At the HISS level, Nb₃Co₂Mo₂ [R3̄m] shows a volume of 15.7 Å³/atom. At the DFT (r2SCAN) level, ordered ZnGa₀.₅Al₀.₅ [C2/m] (under biaxial strain of -1.2% in the (001) plane) shows an energy relative to the unstrained cell of 2.588 meV/atom and a mean in-plane stress, positive in tension of -2.164 GPa. According to r²SCAN+D3(BJ), In2PAs [P4/mmm] has a density of states within about 0.2 eV of the Fermi level of 0.504 states/eV per atom and a mean Fermi velocity of 6.528 10⁵ m/s. At the DFT (PBEsol) level, CaNiSnGe₂ [I4mm] shows a density of states within about 0.2 eV of the Fermi level of 0.359 states/eV per atom. At the HSE06+BSE level, CNH₆F [R3m] shows a binding energy of the lowest direct exciton of 1.975 eV, an energy of the lowest bright exciton of 6.511 eV and a refractive index at 589 nm with excitons of 1.482. At the OFR2 level, CrC₂ [P6/mmm] (remark: not the ground state) shows a density of states within about 0.2 eV of the Fermi level of 0.365 states/eV per atom, a mean Fermi velocity of 4.032 10⁵ m/s, a spin polarisation near the Fermi level of -4.75 % and a largest spin moment on one atom of 2.246 μB. According to DFT (PBEsol), TaMnRh₆ [P4/mmm] has a magnetic moment of 0.34 μB/atom. At the hybrid DFT (HSE06) level, MgLi₂SiS₄ [Aem2] (remark: doubtful: it includes the strain energy of another functional's geometry) shows an energy relative to the I-42m order of 162.9 meV/atom. According to DFT (r2SCAN), hanawaltite (Hg₇O₃Cl₂) ((001) plane strained biaxially by +2%, remaining dimensions unchanged) has an energy relative to the unstrained cell of 6.360 meV/atom and a mean in-plane stress, positive in tension of 2.131 GPa. According to DFT (r2SCAN), In₂GaN₃ [P3m1] has a volume of 14.2 Å³/atom. At the DFT (r2SCAN) level, Ag3AsSe3 [R3c] (-1.5% biaxial strain in the (0001) plane) shows a volume of 23.9 Å³/atom. Experiment gives unstrained Ag3AsSe3 (R3c) a volume of 23.06 Å³/atom (diffraction). According to DFT (r2SCAN), Pb₂Mg₃S₄Se [R3m] has a formation energy of -1.12 eV/atom.